Computed values

HISS gives ScYAsSb in R3m a calculated VBM–CBM gap of 0.00 eV.
r²SCAN predicts that MoP2 in Cmc21 has a mean atomic volume of 14.8 Å³/atom.
LDA gives Al2Ga2N2PAs in Pm a DOS within ~0.4 eV of E_F of 0.093 states/eV per atom.
MACE-MPA-0 (machine-learned potential) predicts that SnAl4Sb2Se in I-42m (constrained to the Ga4SnSb2Se lattice) has an elastic tensor component C44 of 26.38 GPa, a Poisson's ratio ν_H in the Hill approximation of 0.313, a polycrystalline longitudinal sound velocity of 4.461 km s⁻¹, a polycrystalline shear wave velocity of 2.328 km s⁻¹ and an elastic-constant Debye temperature T_D of 252.8 K.
rev-vdW-DF2 predicts that Sr2FeMoO6 in P4/mmm has a DOS within ~0.2 eV of E_F of 0.310 states/eV per atom, a near-E_F spin polarization of -43.88 % and a maximum spin magnetic moment on a single atom of 3.373 Bohr magnetons.
r²SCAN gives YBi (yttrium monobismuthide) in Pm-3m a mean atomic volume of 29.3 Å³/atom.
SevenNet-l3i5 (machine-learned potential) predicts that PdCN2 in P63/mmc has a formation energy from the elements of 0.40 eV/atom.
HSE06 predicts that MgSr2S3 in P-3m1 has a calculated minimum vertical band gap of 4.093 eV, a Hill shear modulus of 32.63 GPa, a Hill-averaged Young's modulus of 82.46 GPa, an elastic tensor component C11 of 95.00 GPa, an elastic tensor component C12 of 42.33 GPa and an elastic tensor component C13 of 36.08 GPa.
r²SCAN predicts that Rb2K2Zn2SiGe in Cm has a mean atomic volume of 32.7 Å³/atom.
PBEsol predicts that CdNaI3 in R-3 (-2% equibiaxial strain in (0001)) has a mean atomic volume of 35.0 Å³/atom.
HSE06 gives Cu2Pt3Mo in P4/mmm (+1% equibiaxial strain in (001)) a DOS within ~0.2 eV of E_F of 0.434 states/eV per atom.
HSE06 gives La6Al2NO in Fm-3m (-3% biaxial strain in the (110) plane) (remark: doubtful) a DOS within ~0.2 eV of E_F of 0.368 states/eV per atom.
SOGGA gives GaWBr6 in F-43m a mean atomic volume of 30.6 Å³/atom.
HSE06 predicts that V2SnHf2Se10 in P-3m1 has a calculated VBM–CBM gap of 0.00 eV.
PET-MAD-S 1.6+D3(BJ) (machine-learned potential) gives cinnabar-type HgSe in P3221 (at 2 GPa) a lowest zone-center optical phonon frequency (negative if imaginary) of 34.30 cm-1.
HSE06 gives AlBi2S4I in C2/m (-1% equibiaxial strain in (001)) an onset of the high-absorption region (α ≥ 10/μm) of 3.017 eV, a reflectance at 589 nm of 28.26 %, a refractive index at 589 nm of 3.269, an extinction coefficient k at 589 nm of 0.041, a refractive index at 193 nm of 1.321 and an extinction coefficient k at 193 nm of 1.748.
PET-OMAD-S (machine-learned potential) gives GaAl3Hg2Te8 in C2 (remark: without LO-TO splitting) a highest Γ-point phonon frequency of 335 cm-1.
SevenNet-l3i5+D3(BJ) (machine-learned potential) predicts that C16H11BrO in P1 has a mean atomic volume of 10.0 Å³/atom.
BEEF-vdW predicts that La4ZnAg2Ga in R3m (R3m order with 75% unlike pairs) (remark: doubtful: it includes the strain energy of another functional's geometry) has an energy relative to the R-3m ordering with 100% unlike pairs of -3.807 meV atom⁻¹.
mBEEF gives rutile iridium dioxide (+3.38% shear deformation between [100] and [001]) a DOS within ~0.2 eV of E_F of 0.479 states/eV per atom, a ΔE vs. the undeformed cell of 4.748 meV atom⁻¹ and a τ of 4.263 GPa.
PET-MAD-S 1.6 (machine-learned potential) gives ZnCd3SSe3 in P3m1 a Hill shear modulus of 17.08 GPa, a Hill-averaged Young's modulus of 46.22 GPa, an elastic tensor component C11 of 72.54 GPa, an elastic tensor component C12 of 41.11 GPa, an elastic tensor component C13 of 37.59 GPa and an elastic tensor component C33 of 96.42 GPa.
PET-OMat-S (machine-learned potential) predicts that NiCu3InBi in P3m1 (remark: doubtful: it relaxed to a cell whose proportions differ from the given one's by over 8%) has a mean atomic volume of 16.7 Å³/atom.
PET-OMat-S (machine-learned potential) predicts that In2B2Al3As7 in R3m has a lowest zone-center optical phonon frequency (negative if imaginary) of 30.42 cm-1.
r²SCAN gives FeCu2Ga3 in P4/mmm an elastic tensor component C33 of 187.4 GPa, an elastic tensor component C44 of 76.60 GPa, a Poisson's ratio ν_H in the Hill approximation of 0.320, a polycrystalline longitudinal sound velocity of 5.111 km s⁻¹, a polycrystalline shear wave velocity of 2.631 km s⁻¹ and an elastic-constant Debye temperature T_D of 376.6 K.
r²SCAN gives SnAu3 in Pmmn a formation energy from the elements of -0.02 eV/atom.
r²SCAN+D3(BJ) predicts that C6HBr2N3O6 in C2 has a unit-cell parameter a of 10.06 angstrom, a cell length b of 8.070 angstrom, a c-axis length of 6.275 angstrom, a density ρ of 2.454 g/cm³, an average nearest-neighbor distance of 1.323 angstrom and a ∠(a, c) of the conventional cell of 99.97 deg. Experimentally, it has a = 10.404, b = 8.095, c = 6.319 Å (296.2 K, X-ray diffraction, on the paper's own axes).
PET-MAD-S 1.6 (machine-learned potential) predicts that ScNi2Pt2Au in Imm2 (+2.4% biaxial strain in the (001) plane) has a mean atomic volume of 15.4 Å³/atom.
HSE06 gives ZnSr2F6 in I4/mmm a mean atomic volume of 14.0 Å³/atom.
HISS predicts that Co2MnB4 in Immm (parallel magnetic moments) has a maximum spin magnetic moment on a single atom of 2.958 Bohr magnetons.
PBEsol+SOC predicts that WFe2AuN in P4/mmm (on the lattice of CrFe2AuN) has a DOS within ~0.2 eV of E_F of 1.091 states/eV per atom, a maximum spin magnetic moment on a single atom of 1.537 Bohr magnetons and a max. abs. orbital moment on a single atom of 0.028 Bohr magnetons.
PET-MAD-S 1.6 (machine-learned potential) gives CdAg8 in I4/mmm a lowest zone-center optical phonon frequency (negative if imaginary) of 84.24 cm-1.
SevenNet-0 (machine-learned potential) predicts that SrBaSbI in R3m has a Hill shear modulus of 13.04 GPa, a Hill-averaged Young's modulus of 34.26 GPa, an elastic tensor component C11 of 55.65 GPa, an elastic tensor component C12 of 23.00 GPa, an elastic tensor component C13 of 21.65 GPa and an elastic tensor component C33 of 37.65 GPa.